Relaxed structures from a DFT study of interstitial Mg in ZrSiO4 (I41/amd)

They can include metastable forms and reference structures, such as a clean host or a free molecule. Learned potentials proposed many of the starting structures, and made any amorphous part.

A periodic cell (MgO168Si42Zr42, charge +1, atomic moments summing to 0.8 μB), relaxed in r2SCAN:
253
Lattice="-13.2452 0 5.988 -6.6226 -13.2452 0 3.3113 3.3113 14.9701" pbc="T T T"
O -4.532 -8.27 0.33
Si -3.31 -4.951 0.745
O -6.833 -12.742 1.183
O -6.723 -10.302 1.153
O -9.931 -12.795 1.824
O -3.305 -6.167 1.82
O -3.322 -3.736 1.821
Si -6.762 -11.479 2.239
Zr -3.351 -1.651 2.243
Si -6.625 -4.948 2.254
O -7.844 -8.263 2.68
O -5.402 -8.27 2.664
O -1.246 -1.702 2.673
O -5.421 -1.641 2.674
O -12.033 -11.589 3.312
O -7.844 -4.953 3.327
O -5.404 -4.964 3.323
O -7.866 -11.494 3.388
Si -6.617 -8.275 3.743
Zr -3.312 -4.952 3.746
Zr -9.965 -11.581 3.752
Zr -9.935 -4.969 3.753
Si -6.635 -1.656 3.75
O -9.946 -9.501 4.164
O -9.938 -7.063 4.168
O -3.314 -7.047 4.17
O -9.986 -2.864 4.199
O -3.322 -2.869 4.164
O -3.303 -0.427 4.166
O -13.237 -9.511 4.806
O -6.577 -9.518 4.793
O -13.247 -7.075 4.81
O -6.621 -7.066 4.824
O -6.609 -2.876 4.82
O -6.63 -0.433 4.819
O -0.022 -0.413 4.794
Zr -13.218 -11.592 5.227
Si -9.936 -8.285 5.239
Zr -13.244 -5.002 5.232
Zr -6.617 -4.967 5.244
Si -3.296 -1.651 5.235
Zr -6.648 -11.59 5.275
Si -9.922 -1.638 5.261
O -15.317 -11.5 5.594
O -11.15 -11.595 5.668
O -8.716 -11.596 5.687
O -11.153 -5.004 5.663
O -8.712 -4.983 5.665
O -4.526 -4.969 5.665
O -2.086 -4.957 5.661
O -17.815 -11.711 5.907
O -15.336 -8.272 6.302
O -11.153 -8.297 6.313
O -8.707 -8.304 6.301
O -4.535 -8.264 6.32
O -8.685 -1.705 6.312
O -2.068 -1.661 6.296
O -4.511 -1.648 6.31
O -11.137 -1.532 6.358
Si -16.421 -11.483 6.743
Zr -13.244 -8.297 6.735
Zr -6.622 -8.272 6.739
Si -9.932 -5.02 6.733
Si -3.305 -4.966 6.736
Zr -13.398 -1.78 6.694
Zr -6.58 -1.664 6.741
Si -9.936 -11.601 6.751
O -13.253 -10.383 7.162
O -6.623 -10.377 7.158
O -13.247 -6.232 7.163
O -6.624 -6.19 7.165
O -13.23 -3.82 7.151
O -6.607 -3.752 7.162
O -6.63 0.435 7.16
O 0.007 0.439 7.159
Mg -11.593 0.114 7.482
O -9.939 -10.383 7.817
O -16.459 -10.307 7.831
O -9.926 -6.235 7.804
O -3.306 -6.185 7.812
O -9.944 -3.819 7.819
O -3.3 -3.749 7.809
O -3.305 0.423 7.814
O -9.731 0.497 7.799
Si -13.23 -11.597 8.239
Zr -9.935 -8.302 8.235
Zr -3.313 -8.272 8.237
Zr -16.55 -8.229 8.241
Si -13.242 -5.019 8.238
Si -6.617 -4.97 8.237
Zr -3.276 -1.662 8.233
Si -0.001 1.655 8.241
Zr -9.781 -1.781 8.277
O -1.195 -1.656 8.65
O -12.035 -1.53 8.617
O -14.465 -8.277 8.664
O -12.024 -8.299 8.662
O -7.839 -8.288 8.655
O -5.401 -8.276 8.663
O -7.739 -1.669 8.663
O -5.335 -1.651 8.669
O -18.614 -11.711 9.063
O -14.436 -11.577 9.335
O -12.012 -11.6 9.306
O -14.463 -4.979 9.307
O -12.022 -5.005 9.308
O -7.837 -4.965 9.309
O -5.397 -4.972 9.309
O -1.222 1.653 9.307
O 1.217 1.66 9.308
Si -13.244 -8.283 9.733
Si -6.624 -8.278 9.73
Zr -9.929 -5.003 9.737
Zr -3.307 -4.962 9.731
Si -6.542 -1.655 9.749
Si 0.02 -1.655 9.727
Si -13.252 -1.637 9.711
Zr -3.31 1.644 9.737
Zr -16.493 -11.557 9.754
O -9.907 -0.435 10.14
O -16.573 -9.488 10.168
O -9.934 -9.511 10.161
O -9.934 -7.075 10.155
O -3.287 -7.055 10.168
O -9.902 -2.894 10.178
O -3.288 -2.877 10.16
O -3.285 -0.439 10.162
O -13.246 -9.499 10.811
O -6.623 -9.496 10.803
O -13.244 -7.062 10.805
O -6.627 -7.059 10.804
O -13.19 -2.864 10.772
O -6.578 -2.874 10.816
O -6.584 -0.432 10.814
O 0.015 -0.436 10.799
Si -16.563 -8.263 11.235
Si -9.942 -8.29 11.228
Si -3.294 -8.275 11.236
Zr -13.239 -4.969 11.219
Zr -6.619 -4.964 11.23
Si -3.296 -1.658 11.232
Si -9.916 -1.647 11.226
Zr -6.608 1.659 11.243
Zr -0.01 1.656 11.226
O -17.783 -11.589 11.608
O -11.149 -4.973 11.648
O -2.086 -4.955 11.647
O -15.347 -11.578 11.656
O -8.709 -4.98 11.652
O -4.527 -4.962 11.652
O -4.535 1.655 11.652
O -2.1 1.658 11.655
O 2.081 1.667 11.652
O -15.342 -8.271 12.303
O -11.161 -8.28 12.299
O -8.724 -8.28 12.301
O -4.527 -8.27 12.298
O -4.517 -1.652 12.305
O -2.08 -1.656 12.307
O -11.143 -1.639 12.287
O -8.699 -1.643 12.301
Si -16.58 -11.584 12.719
Zr -13.25 -8.274 12.722
Zr -6.646 -8.272 12.713
Si -9.93 -4.966 12.722
Si -3.305 -4.951 12.718
Zr -13.226 -1.661 12.715
Zr -6.609 -1.653 12.733
Zr 0.004 -1.656 12.722
Si -3.32 1.66 12.727
O -6.661 -10.364 13.141
O -13.246 -6.182 13.144
O -6.623 -6.181 13.148
O -13.237 -3.744 13.136
O -6.627 -3.742 13.15
O -0.041 0.439 13.139
O -13.255 -10.366 13.154
O -6.633 0.442 13.154
O -16.586 -10.364 13.79
O -9.96 -10.363 13.793
O -9.937 -6.183 13.797
O -3.297 -6.175 13.787
O -9.93 -3.741 13.788
O -3.307 -3.735 13.796
O -9.957 0.441 13.788
O -3.329 0.441 13.798
Zr -9.944 -8.275 14.217
Zr -3.382 -8.245 14.2
Si -13.242 -4.962 14.215
Si -6.626 -4.961 14.221
Zr -9.921 -1.653 14.218
Zr -3.307 -1.638 14.222
Si -6.642 1.66 14.227
Si -0.081 1.66 14.207
O -14.47 -8.278 14.643
O -12.03 -8.274 14.646
O -7.862 -8.277 14.646
O -5.438 -8.257 14.618
O -12.01 -1.655 14.638
O -1.219 -1.649 14.647
O -7.838 -1.645 14.653
O -5.4 -1.645 14.652
O -14.459 -4.963 15.29
O -12.024 -4.963 15.29
O -7.843 -4.963 15.294
O -5.406 -4.948 15.292
O -7.862 1.659 15.298
O -5.429 1.661 15.305
O -1.288 1.669 15.285
O 1.115 1.652 15.293
Si -13.251 -8.278 15.71
Si -6.644 -8.27 15.714
Zr -9.933 -4.962 15.713
Zr -3.317 -4.914 15.712
Si -6.619 -1.646 15.726
Zr -9.945 1.658 15.721
Zr -3.346 1.663 15.723
O -9.943 -9.496 16.136
O -9.933 -7.053 16.136
O -9.93 -2.872 16.138
O -3.314 -2.852 16.147
O -9.931 -0.431 16.145
O -3.317 -0.421 16.15
O -16.539 -9.495 16.154
O -13.257 -9.493 16.793
O -13.25 -7.063 16.792
O -6.621 -7.053 16.787
O -13.235 -2.875 16.786
O -6.619 -2.866 16.798
O -6.625 -0.429 16.805
Si -9.936 -8.275 17.199
Zr -13.247 -4.958 17.209
Zr -6.625 -4.957 17.215
Si -9.932 -1.656 17.213
Zr -6.639 1.652 17.227
O -11.161 -4.984 17.641
O -8.717 -4.968 17.632
O -8.722 1.672 17.652
O -4.553 1.652 17.659
O -15.335 -8.28 18.334
O -11.156 -8.283 18.264
O -11.153 -1.669 18.284
O -8.714 -1.661 18.288
Zr -13.225 -8.278 18.676
Si -9.935 -4.979 18.705
Si -9.948 1.665 18.715
O -13.246 -3.755 19.128
O -13.291 -6.208 19.157
O -6.598 2.897 19.16
O -9.962 0.416 19.76
O -9.957 2.877 19.799
Si -13.252 -4.966 20.209
O -12.026 -1.649 20.63

A periodic cell (MgO64Si16Zr16, charge +2), relaxed in r2SCAN with forces of up to 0.14 eV/Å left:
97
Lattice="6.6226 -6.6226 5.988 6.6226 6.6226 5.988 -6.6226 -6.6226 5.988" pbc="T T T"
O 1.263 -1.784 2.634
O -1.189 -1.869 2.677
Si 0.098 -1.821 3.732
Zr 3.337 1.647 3.724
O 3.314 -0.455 4.144
O 3.319 -2.899 4.166
O -0.113 -0.415 4.555
O 0.093 -2.916 4.884
Zr 0.024 -5.01 5.249
Si 3.318 -1.67 5.225
O -2.085 -4.965 5.649
O 2.098 1.602 5.648
O 2.121 -5.052 5.69
O -4.538 -5.019 5.66
O 4.574 -4.955 5.665
O 4.539 1.629 5.653
O 4.539 -1.679 6.298
O 2.084 -1.627 6.287
Si -3.306 -4.975 6.723
Si 3.357 -4.996 6.739
Zr 6.645 -1.635 6.701
Si 3.317 1.588 6.71
Zr 6.66 4.9 6.706
Zr 0.014 -1.69 6.773
O 6.719 -3.732 7.066
O 6.642 2.843 7.132
O -0.002 -6.204 7.152
O 0.016 -3.761 7.183
O 6.626 0.426 7.155
O 6.507 -6.231 7.401
O -3.309 -6.189 7.803
O 3.497 -6.219 7.837
O 3.262 -3.769 7.808
O -3.306 -3.745 7.781
O 3.34 0.4 7.8
O 3.292 2.81 7.782
Zr 3.193 -8.445 8.161
Zr -3.282 -8.29 8.223
Si -0.012 -4.99 8.227
Si 6.714 -4.826 8.218
Zr 3.331 -1.654 8.203
Si 6.638 1.64 8.233
O -1.212 -8.285 8.628
O 1.214 -8.249 8.638
O 5.418 -1.693 8.637
O 7.859 -1.667 8.631
O -1.2 -1.643 8.658
O 1.233 -1.638 8.661
Mg 5.137 -6.638 8.99
O -1.215 -4.981 9.305
O 1.212 -5.018 9.3
O 7.881 -4.862 9.316
O 5.429 -4.776 9.277
O 7.858 1.647 9.304
O 5.417 1.672 9.302
Si -0.012 -8.274 9.71
Si 6.64 -1.661 9.704
Si 0.014 -1.645 9.737
Zr 3.329 1.63 9.729
Zr 9.948 1.641 9.724
Zr 3.195 -4.822 9.773
O 3.258 -9.499 10.127
O 3.498 -7.052 10.105
O 9.962 -2.891 10.141
O 3.34 -0.423 10.135
O 9.961 -0.448 10.148
O 3.294 -2.832 10.153
O 0.012 -9.504 10.754
O -0.006 -7.061 10.785
O 0.027 -2.886 10.789
O 6.642 -2.864 10.805
O 0.005 -0.444 10.845
O 6.63 -0.446 10.78
Zr 0.012 -11.574 11.162
Si 3.354 -8.277 11.2
Zr -0.02 -4.984 11.229
Zr 6.66 -4.917 11.233
Si 9.961 -1.673 11.208
Si 3.319 -1.61 11.225
O 2.098 -4.964 11.648
O 4.535 -4.951 11.615
O 2.119 -8.211 12.246
O 4.571 -8.318 12.274
O 4.541 -1.65 12.281
O 8.72 -1.683 12.276
O 11.158 -1.696 12.314
O 2.1 -1.626 12.287
Si 3.337 -4.974 12.719
Zr 6.607 -1.658 12.692
O 6.626 -6.198 13.079
O 6.65 -3.754 13.136
O 3.338 -6.197 13.781
O 3.337 -3.755 13.785
Zr 3.325 -8.285 14.206
Si 6.636 -4.997 14.186
O 5.423 -4.998 15.267
O 7.854 -5.002 15.263

A periodic cell (MgO168Si42Zr42, charge +2), relaxed in r2SCAN:
253
Lattice="-13.2452 0 5.988 -6.6226 -13.2452 0 3.3113 3.3113 14.9701" pbc="T T T"
O -4.532 -8.277 0.324
Si -3.312 -5.039 0.73
O -6.553 -10.337 1.106
O -6.751 -12.842 1.431
O -3.305 -6.227 1.827
O -3.335 -3.816 1.806
O -9.767 -12.824 1.865
Si -6.618 -4.948 2.247
Zr -3.446 -1.827 2.189
Si -6.537 -11.438 2.253
O -7.844 -8.284 2.671
O -5.407 -8.279 2.672
O -1.196 -1.857 2.683
O -5.428 -1.631 2.672
Mg -1.496 -0.002 3.004
O -12.054 -11.608 3.317
O -5.368 -11.474 3.35
O -7.822 -11.389 3.311
O -5.396 -4.96 3.316
O -7.838 -4.945 3.317
Si -6.624 -8.257 3.746
Zr -9.929 -4.94 3.743
Si -6.656 -1.646 3.747
Zr -10.072 -11.415 3.801
Zr -3.312 -5.012 3.761
O -3.357 -2.872 4.146
O -3.141 -0.42 4.128
O -9.959 -9.428 4.183
O -3.31 -7.073 4.176
O -9.927 -7.018 4.165
O -9.933 -2.862 4.169
O -0.125 -0.405 4.563
O -13.232 -9.51 4.812
O -6.616 -9.466 4.841
O -13.244 -7.07 4.819
O -6.624 -7.04 4.815
O -6.62 -2.865 4.812
O -6.634 -0.423 4.809
Zr -13.237 -4.991 5.231
Zr -6.623 -4.959 5.24
Si -3.276 -1.65 5.22
Si -9.922 -1.644 5.238
Zr -13.298 -11.588 5.261
Zr -6.586 -11.52 5.271
Si -9.935 -8.206 5.262
O -8.727 -11.555 5.637
O -17.815 -11.633 5.688
O -15.366 -11.597 5.667
O -11.166 -11.566 5.671
O -11.151 -4.961 5.667
O -8.71 -4.955 5.665
O -4.526 -4.972 5.661
O -2.089 -4.962 5.662
O -15.336 -8.298 6.312
O -8.71 -8.25 6.318
O -4.53 -8.282 6.318
O -11.156 -8.247 6.323
O -2.059 -1.686 6.292
O -11.145 -1.642 6.307
O -8.703 -1.647 6.311
O -4.509 -1.596 6.271
Si -16.58 -11.607 6.744
Si -9.925 -11.578 6.74
Zr -13.249 -8.285 6.742
Si -9.929 -4.964 6.739
Si -3.309 -4.965 6.738
Zr -13.209 -1.724 6.712
Zr -6.607 -1.654 6.73
Zr -6.618 -8.254 6.753
O -13.238 -3.778 7.141
O -0.004 0.428 7.111
O -13.255 -10.377 7.161
O -6.616 -10.38 7.163
O -13.249 -6.204 7.165
O -6.621 -6.176 7.161
O -6.61 -3.739 7.159
O -6.625 0.436 7.157
O -16.561 -10.383 7.808
O -9.926 -10.361 7.81
O -9.931 -6.182 7.815
O -3.307 -6.182 7.81
O -9.921 -3.746 7.811
O -3.313 -3.736 7.799
O -9.952 0.426 7.821
O -3.292 0.437 7.791
Si -13.236 -11.594 8.236
Zr -16.553 -8.304 8.238
Zr -9.933 -8.269 8.247
Zr -3.309 -8.275 8.234
Si -13.244 -4.989 8.236
Si -6.619 -4.958 8.235
Zr -9.889 -1.669 8.234
Zr -3.306 -1.652 8.23
Si 0.002 1.63 8.225
O -11.986 -1.775 8.632
O -5.389 -1.653 8.644
O -14.465 -8.294 8.662
O -12.024 -8.294 8.662
O -7.839 -8.281 8.66
O -5.404 -8.278 8.661
O -7.821 -1.657 8.656
O -1.21 -1.656 8.658
O -14.453 -11.599 9.308
O -12.012 -11.596 9.299
O -14.465 -4.96 9.308
O -12.027 -4.972 9.311
O -7.839 -4.963 9.306
O -5.401 -4.965 9.305
O -1.217 1.631 9.295
O 1.22 1.627 9.298
Zr -16.517 -11.594 9.743
Zr -9.928 -11.585 9.73
Si -13.244 -8.299 9.732
Si -6.622 -8.283 9.736
Zr -9.927 -4.97 9.736
Zr -3.313 -4.959 9.727
Si -13.154 -1.81 9.728
Si -6.601 -1.659 9.729
Si 0.005 -1.661 9.741
O -3.306 -2.866 10.146
O -9.94 -0.442 10.15
O -3.304 -0.431 10.145
O -16.548 -9.508 10.164
O -9.921 -9.498 10.163
O -9.928 -7.061 10.162
O -3.317 -7.052 10.153
O -9.924 -2.879 10.165
O -13.241 -9.514 10.807
O -6.623 -9.505 10.808
O -13.246 -7.078 10.804
O -6.623 -7.066 10.811
O -6.611 -2.878 10.8
O -6.608 -0.439 10.799
O 0.006 -0.44 10.808
O -13.167 -2.91 10.875
Si -16.553 -8.291 11.238
Si -9.929 -8.279 11.236
Si -3.323 -8.274 11.215
Zr -13.234 -5.019 11.248
Zr -6.623 -4.97 11.225
Si -9.933 -1.655 11.231
Si -3.307 -1.649 11.221
Zr -6.61 1.646 11.232
Zr 0.001 1.65 11.226
O -4.535 -4.953 11.643
O -2.092 -4.951 11.646
O -4.525 1.658 11.648
O -17.768 -11.606 11.664
O -15.33 -11.6 11.656
O -11.15 -4.983 11.659
O -8.711 -4.968 11.655
O -2.083 1.661 11.654
O 2.086 1.677 11.666
O -15.334 -8.285 12.306
O -11.149 -8.28 12.308
O -8.712 -8.279 12.318
O -4.536 -8.279 12.301
O -8.719 -1.655 12.306
O -11.174 -1.62 12.282
O -4.527 -1.649 12.295
O -2.089 -1.647 12.296
Zr -13.243 -8.297 12.73
Zr -6.631 -8.281 12.73
Si -9.928 -4.969 12.729
Si -3.315 -4.947 12.71
Zr -6.619 -1.661 12.719
Zr 0.003 -1.67 12.72
Si -9.921 1.649 12.736
Si -3.308 1.662 12.72
Zr -13.237 -1.695 12.77
O -6.617 -3.75 13.147
O -6.628 0.429 13.147
O -13.251 -10.378 13.15
O -6.609 -10.371 13.165
O -13.244 -6.201 13.154
O -6.628 -6.197 13.16
O -13.245 -3.764 13.176
O 0.004 0.426 13.151
O -16.556 -10.372 13.801
O -9.936 -10.368 13.8
O -9.919 -6.185 13.807
O -3.319 -6.173 13.772
O -9.943 -3.743 13.796
O -3.315 -3.736 13.795
O -9.927 0.432 13.806
O -3.316 0.443 13.794
Zr -9.935 -8.274 14.229
Zr -3.322 -8.241 14.179
Si -13.244 -4.99 14.238
Si -6.623 -4.968 14.22
Zr -9.922 -1.653 14.228
Zr -3.313 -1.643 14.21
Si -6.64 1.648 14.219
Si 0.008 1.644 14.219
O -14.465 -8.283 14.646
O -12.026 -1.659 14.647
O -7.839 -1.652 14.644
O -1.221 -1.69 14.637
O -5.398 -1.643 14.643
O -12.023 -8.285 14.651
O -7.829 -8.338 14.688
O -5.381 -8.249 14.669
O -14.466 -4.981 15.302
O -12.023 -4.985 15.305
O -7.839 -4.954 15.297
O -5.403 -4.971 15.297
O -1.23 1.634 15.289
O 1.206 1.622 15.324
O -7.853 1.653 15.298
O -5.419 1.654 15.29
Si -13.248 -8.28 15.718
Si -6.598 -8.284 15.741
Zr -9.936 -4.961 15.722
Zr -3.305 -4.918 15.702
Si -6.618 -1.639 15.713
Zr -9.938 1.658 15.724
Zr -3.362 1.661 15.697
O -16.567 -9.496 16.14
O -9.936 -7.059 16.148
O -9.932 -2.871 16.144
O -3.312 -2.856 16.144
O -3.296 -0.417 16.144
O -9.95 -9.503 16.15
O -9.934 -0.431 16.151
O -13.254 -9.498 16.793
O -13.253 -7.065 16.795
O -6.675 -7.06 16.814
O -13.241 -2.883 16.793
O -6.613 -2.858 16.786
O -6.627 -0.423 16.789
Si -9.97 -8.278 17.211
Zr -13.246 -4.976 17.22
Zr -6.626 -4.919 17.199
Si -9.931 -1.653 17.218
Zr -6.64 1.663 17.219
O -11.152 -4.976 17.644
O -8.71 -4.963 17.643
O -4.547 1.66 17.635
O -8.722 1.685 17.659
O -15.355 -8.277 18.288
O -11.173 -8.274 18.295
O -11.149 -1.657 18.293
O -8.711 -1.654 18.292
Zr -13.263 -8.281 18.706
Si -9.932 -4.974 18.713
Si -9.942 1.68 18.727
O -13.262 -6.201 19.144
O -13.239 -3.76 19.135
O -6.621 2.885 19.138
O -9.935 0.444 19.789
O -9.949 2.882 19.84
Si -13.245 -4.977 20.211
O -12.021 -1.685 20.632

A periodic cell (MgO64Si16Zr16), relaxed in r2SCAN with forces of up to 0.24 eV/Å left:
97
Lattice="6.6226 -6.6226 5.988 6.6226 6.6226 5.988 -6.6226 -6.6226 5.988" pbc="T T T"
O -1.208 -1.861 2.633
O 1.226 -1.599 2.663
Si 0.002 -1.679 3.726
Zr 3.231 1.659 3.728
O 3.311 -2.863 4.183
O 3.341 -0.409 4.207
O 0.061 -2.865 4.817
O -0.087 -0.436 4.772
Zr -0.086 -4.969 5.152
Si 3.312 -1.645 5.252
O 1.988 1.624 5.626
O -4.59 -4.991 5.719
O 2.066 -4.98 5.667
O 4.52 -4.95 5.681
O -2.153 -4.987 5.767
O 4.506 1.725 5.808
O 4.535 -1.652 6.321
O 2.086 -1.634 6.309
Si 3.272 -4.968 6.729
Zr -0.01 -1.663 6.717
Zr 6.616 -1.621 6.741
Si 3.132 1.598 6.721
Zr 6.69 5.029 6.703
Si -3.377 -4.977 6.799
O -0.067 -6.203 7.131
O -0.064 -3.741 7.12
O 6.573 0.545 7.127
O 6.901 2.91 7.099
O 6.565 -6.17 7.169
O 6.607 -3.718 7.166
Mg 5.24 2.304 7.739
O 3.317 -6.203 7.786
O -3.396 -3.742 7.84
O 3.284 -3.748 7.795
O 3.257 0.416 7.807
Si 7.728 1.569 7.778
O 3.305 2.841 7.796
O -3.376 -6.197 7.858
Zr -3.287 -8.314 8.242
Zr 3.279 -8.255 8.246
Si -0.074 -4.968 8.164
Si 6.59 -4.939 8.232
Zr 3.309 -1.669 8.235
O 1.227 -1.654 8.646
O 5.408 -1.629 8.644
O 7.849 -1.578 8.643
O -1.215 -8.263 8.66
O 1.215 -8.268 8.653
O -1.206 -1.694 8.653
O 1.169 -4.978 9.201
O -1.274 -4.957 9.283
O 7.801 -4.966 9.3
O 5.369 -4.943 9.298
O 7.858 1.637 9.39
O 5.24 1.695 9.49
Si -0.002 -8.275 9.725
Zr 3.293 -4.965 9.705
Si 0.011 -1.644 9.711
Si 6.627 -1.639 9.717
Zr 9.989 1.65 9.778
Zr 3.267 1.617 9.865
O 3.364 -7.082 10.116
O 3.342 -2.876 10.131
O 3.221 -9.5 10.165
O 9.922 -2.893 10.173
O 3.286 -0.46 10.166
O 9.974 -0.448 10.203
O 0.017 -9.473 10.816
O -0.021 -7.046 10.785
O 0 -2.861 10.78
O 6.617 -2.88 10.772
O 6.629 -0.451 10.81
O 0.01 -0.425 10.791
Zr 0.007 -4.958 11.062
Zr -0.018 -11.558 11.223
Si 3.306 -8.275 11.224
Zr 6.462 -4.97 11.235
Si 3.335 -1.682 11.225
Si 9.954 -1.683 11.249
O 2.09 -4.977 11.41
O 4.421 -4.987 11.676
O 4.528 -8.355 12.282
O 2.09 -8.17 12.3
O 2.116 -1.675 12.292
O 8.73 -1.677 12.318
O 11.184 -1.732 12.316
O 4.548 -1.639 12.291
Zr 6.616 -1.652 12.704
Si 3.135 -5.022 12.795
O 6.598 -3.746 13.144
O 6.591 -6.191 13.154
O 3.634 -6.255 13.84
O 3.483 -3.712 13.807
Zr 3.349 -8.254 14.236
Si 6.599 -4.964 14.22
O 7.829 -4.957 15.281
O 5.431 -4.93 15.349
